Calculated properties

Nb7Ru (100) surface (space group I4/mmm), film 11.4 angstroms in thickness / GAM / computed bandgap 0.0 eV
BaAuAgGe2 (100) surface (space group I-4m2), film 6.9 angstroms in thickness / DFT (PBEsol) / computed bandgap 0.0 eV
NiCu3Ru5 (space group Imm2) / vdW-DF3-opt1 / computed bandgap 0.0 eV
CaMgYZn (space group F-43m) / r²SCAN+SOC / computed bandgap 0.0 eV
1T-ZrSe2 (space group P-3m1) / HSE06+D3(BJ) / computed bandgap 1.0 eV [observed: band gap = 1.18 eV]
Ba2AuSb (space group Fm-3m), (110) surface, 8.6 Å film / GW (G0W0 from PBEsol) / computed bandgap 1.1 eV
In2Ga3P5 (space group Imm2) / DFT (PBEsol) / computed bandgap 1.1 eV [observed: Ga0.6In0.4P (alloy, F-43m): band gap = 1.85 eV (approximate, 30-35 nm film made by In ion implantation into GaP(111) and annealing)]
MoNiP (space group Pnma) / HSEsol / computed bandgap 0.0 eV [observed: MoNiP (Fe2P type, P-62m): band gap = 0 eV (a metal, no gap)]
SrPdSb, (11-20) film, about 9 Å thick (on the ordered crystal's own axes), with P for the outermost Sb / HSE06 hybrid DFT / computed bandgap 0.0 eV
SrCl4 (space group P-1) / DFT (PBEsol) / computed bandgap 2.8 eV
SrNiAl2 (11-20) surface (space group R-3m), film 12.5 angstroms in thickness / HSE06 hybrid DFT / computed bandgap 0.0 eV
Ag2CdAlTe4 (space group C2) / rMS-RPBEl / computed bandgap 0.0 eV